First-principles data

Ag2V3S6Te in P-62m; vdW-DF; electronic density of states near the Fermi level (within about 0.4 eV) 0.463 states/eV per atom
MgLa2BiO6 in R-3, external pressure of 4 GPa; DFT-PBEsol; volume 13.5 A^3/atom
rock-salt PbSe in Fm-3m, -1% biaxial strain in the (111) plane; LAK; elastic strain energy 1.579 meV per atom; mean in-plane stress σ∥ (positive = tensile) -0.766 GPa
In5AlP3As3 in P3m1, +5.4% shear strain between [11-20] and [1-100]; HSE06@PBE; computed smallest valence-to-conduction band gap at the same k-point 0.782 eV
cubic perovskite lead metastannate in Pm-3m; DFT (LDA); computed smallest valence-to-conduction band gap at the same k-point 1.861 eV [measured: PbSnO3 (Fd-3m): band gap 2.8 eV (powder, UV-vis diffuse reflectance)]
Lu4Bi3P in Pm-3m; DFT-PBEsol; B0 68 GPa
Sr4As2O in I4/mmm, ε_[110] = +3%, uniaxial; DFT-PBEsol; volume 27.3 A^3/atom
ordered CdS0.5Se0.5 in P3m1; DFT-HSE06; computed band gap Eg 1.79 eV